formula & space group & case & experiment & method & V/N [Å³ per atom] \\
\hline
Au$_{2}$In$_{2}$Sn & #156 & - & - & GGA-PBEsol & 23.8 \\
TiSnO4 & P2/c & 1 + 1 superlattice & - & LAK & 11.3 \\
La$_{2}$ZrTiSi$_{2}$ & #115 & - & - & GGA-PBEsol & 22.8 \\
Ti$_{2}$As & #139 & - & - & PET-OMAD-S (machine-learned potential) & 15.5 \\
ZrSeS & #160 & 4/4 superlattice & - & rev-vdW-DF2 & 24.1 \\
Ta2Al3 & C2/m & - & - & GGA-PBEsol & 16.3 \\
BaLaCuSe$_{3}$ & #11 & - & - & PET-MAD-S 1.6 (machine-learned potential) & 29.4 \\
LaCoGa$_{2}$Bi & #123 & - & - & DFT-LDA & 21.3 \\
CrRu$_{2}$Zn$_{2}$ & #139 & - & - & GGA-PBEsol & 13.0 \\
Pb$_2$SSe$_2$Sn$_2$Te & No. 8 & (2,2) superlattice & - & r2SCAN+rVV10 & 28.7 \\
Cu$_{3}$Ru$_{3}$Ir$_{2}$ & #187 & 1/1 superlattice & - & PET-OMAD-S (machine-learned potential) & 12.9 \\
D022 NbPd3 & I4/mmm & - & volume = 15.01 Å³/atom (diffraction) & r2SCAN+D3(BJ) & 15.0 \\